Q: What does PBEsol give for ReVSr2O6 (Fm-3m, #225)?
A: The E_form is -2.52 eV per atom.

Q: What does GFN1-xTB (tight binding) give for β-Si3N4 (P63/m) (+2% biaxial strain in the (0001) plane, other dimensions held)?
A: The electron band mass is 1.25 m0.
Experiment gives Si3N4 (amorphous) an electron mass of 0.5 m_e (film, approximate value).

Q: What does PET-MAD-S 1.6 (machine-learned potential) give for SrNaP (P-62m, #189)?
A: The average volume per atom is 25.3 Å³ per atom.

Q: What does PBE give for Sn2SiGe3 (Cm, #8)?
A: The E_form is 0.06 eV per atom.

Q: What does revPBE give for FeNi (Pm-3m, #221) (under 2.5 GPa)?
A: The average volume per atom is 11.7 Å³ per atom.
When FeNi (P4/mmm) at ambient pressure is measured, the volume is 11.49 Å³/atom (diffraction).

Q: What does PBE+D3(BJ) give for Cd2As2O5 (P-3m1, #164)?
A: The theoretical density is 6.376 g cm⁻³, the mean nearest-neighbour (NN) spacing is 2.225 Å, the lattice parameter a is 3.273 Å, the length of lattice vector c is 12.77 Å and the ⟨dNN⟩ (As site, 6-fold coordination) is 2.237 Å.

Task: estimate the r2SCAN result for Fe3SrGe4O12 (C2, #5).
Answer: maximum site-projected spin moment 3.680 Bohr magnetons

Q: What does PBEsol give for Al2YLaO6 (R32, #155) (-1% isotropic strain within the (10-10) plane) (remark: doubtful: the cells may differ in a second way, such as a distortion that only some of them made, so their differences needn't come from the stated change)?
A: The electron band mass is 0.90 m0.

Q: What does PBEsol give for LiInS2 (P3m1)?
A: The mh* (harmonic average over directions) is 0.805 m0, the shear modulus (VRH average) is 14.33 GPa, the E_VRH is 38.03 GPa, the C11 is 69.77 GPa and the C12 is 35.73 GPa.

Q: What does PBEsol+D3(BJ) give for GaS (P63/mmc, #194) (initialized in the NiAs-type phase) (remark: doubtful: it includes the strain energy of another functional's geometry)?
A: The relative energy E_rel (reference: P63/mmc structure) is 130.3 meV per atom.

Q: What does HSE06 give for CeLaBr6 (P-6, #174)?
A: The total magnetic moment per atom is 0.12 μB/atom.

Q: What does revTPSS give for GeSi5C5Sn (P3m1, #156) (+1% isotropic strain within the (0001) plane)?
A: The N(E) within ~0.4 eV of EF is 0.112 states/eV per atom.

Q: What does PBEsol give for B2NP (Cm, #8) (+1.5% isotropic strain within the (001) plane)?
A: The electron band mass is 0.45 m0.

Task: estimate the PBEsol result for baddeleyite-type TiO2 (P21/c, #14) (+0.8% isotropic strain within the (001) plane).
Answer: computed Eg (direct) 2.241 eV
In experiments on unstrained TiO2 (anatase, I41/amd), the smallest direct gap is 3.98 eV (experiment quoted from earlier work).

Q: What does WC give for ordered TaSi0.5Ge0.5 (Pmm2, #25) (+0.5% [010] uniaxial strain)?
A: The N(E) within ~0.2 eV of EF is 0.360 states/eV per atom and the ⟨vF⟩ is 6.969 10⁵ m/s.

Q: What does PBEsol give for ordered Sc0.75In0.125Al0.125N (P-42m, #111)?
A: The mh* (harmonic average over directions) is 2.972 m0.

Task: estimate the PET-OMat-S (machine-learned potential) result for Ti5CN4 (C2/m, #12).
Answer: lowest optical phonon frequency at Γ (imaginary shown as negative) 186.6 cm-1

Q: What does r2SCAN give for GaCaLi (P-6m2, #187)?
A: The theoretical density is 2.777 g cm⁻³, the mean nearest-neighbour (NN) spacing is 2.927 Å, the lattice parameter a is 4.811 Å, the length of lattice vector c is 10.45 Å and the ⟨dNN⟩ (Ga site, 3-fold coordination) is 2.783 Å.

Q: What does PBE give for Zn2Cd3MgO6 (P3m1, #156) (P3m1 atomic arrangement with 12% mixed pairs)?
A: The E_form is -1.38 eV per atom.

Q: What does PET-OMat-S (machine-learned potential) give for ordered Cd0.5Zn0.5Se0.5Te0.5 (P3m1, #156) (remark: without LO-TO splitting)?
A: The maximum zone-center phonon frequency (no LO-TO splitting) is 194 cm-1.

Task: estimate the PBE+U result for Fe4B3C3O15 (R3, #146).
Answer: maximum site-projected spin moment 4.330 Bohr magnetons

Task: estimate the PBE+U result for an atomically thin sheet of Mo2ZrO8 (uniaxially strained in-plane by +1.6%, normal to a shortest lattice vector).
Answer: ionization energy 8.77 eV

Task: estimate the PET-OMat-S (machine-learned potential) result for ordered CdS0.2Se0.6Te0.2 (Imm2, #44) (remark: without LO-TO splitting).
Answer: maximum zone-center phonon frequency (no LO-TO splitting) 240 cm-1

Q: What does PBEsol give for ordered In0.125Ga0.625Al0.25N (I-4m2, #119)?
A: The average volume per atom is 11.6 Å³ per atom.